CdMg2Te2Se in Cmc21, orthorhombic was studied in DFT-r2SCAN, where its formation energy equals -0.99 eV/atom.
Ca2SrHf2O7 in I4/mmm was studied in DFT-r2SCAN, where its formation energy equals -3.48 eV/atom.
Cd5S2Se3 in R3m, rhombohedral (+0.5% biaxial strain in the (0001) plane) was studied in DFT-HSE06, where its volume equals 27.7 Å³/atom.
Within r2SCAN+D4, AcRbSe2 in P63/mmc, hexagonal (on the lattice of RbAcTe2) is found to have a lowest optical phonon at the zone centre (negative if imaginary) of 13.48 cm⁻¹, a mean electronic relative permittivity of 4.131, a long-wavelength refractive index (mean over directions) of 2.032 and a birefringence (extraordinary less ordinary index) of -0.240.
Al2Pt2LuMg in P-3m1, trigonal was studied in DFT-PBEsol, where its elastic constant C33 equals 130.3 GPa, its elastic constant C44 equals 41.33 GPa, its Drude plasma energy (mean over directions) equals 5.993 eV, its Drude plasma energy (in the basal plane) equals 6.111 eV, its Drude plasma energy (along c) equals 5.748 eV and its resistivity times mean free path, ρλ (mean over directions) equals 10.51 10⁻¹⁶ Ω m².
When AuTi (Pm-3m) is measured, the volume is 17.23 Å³/atom (diffraction). Within MS-PBEl, α-AuTi is found to have a volume of 16.7 Å³/atom.
Within SOGGA, Al4PAs2Sb in R3m, rhombohedral (remark: doubtful: the gap is so narrow that the bands may be inverted) is found to have an electron effective mass of 0.32 m_e.
VReSb4 in Cm was studied in DFT-r2SCAN, where its lowest optical phonon at the zone centre (negative if imaginary) equals 93.04 cm⁻¹.
Within optB88-vdW, Ge3Si in P-4m2, tetragonal (remark: doubtful: the gap is so narrow that the bands may be crossed or inverted) is found to have a calculated smallest direct gap of 0.160 eV.
Within DFT-HSE06, Ca3BaS4 in P4/mmm, tetragonal (remark: without LO-TO splitting) is found to have a highest zone-center phonon of 294 cm-1.
AlNaRbCsH6 in F-43m, cubic (+1% biaxial strain in the (001) plane) was studied in AM05, where its volume equals 15.2 Å³/atom.
Within DFT-PBEsol, Zn3MgS4 in Amm2, orthorhombic is found to have a static dielectric constant of 8.5.
Within r2SCAN+rVV10, GaCu2AsSe4 in I-42m, tetragonal is found to have a formation energy of -0.25 eV/atom.
YLiK2I6 in Fm-3m, cubic was studied in DFT-HSE06, where its density equals 3.683 g/cm³, its mean distance to the nearest neighbour equals 3.209 Å, its lattice constant a equals 11.90 Å and its mean distance from the K site to its 12 nearest neighbours equals 4.209 Å.
SnRu in Pm-3m, cubic was studied in DFT-HSE06 (remark: without LO-TO splitting), where its highest zone-center phonon equals 163 cm-1.
Hg3Cd4S6Se in R3m, rhombohedral (at 2 GPa) was studied in GAM (remark: doubtful: the gap is so narrow that the bands may be crossed or inverted), where its calculated smallest direct gap equals 0.029 eV.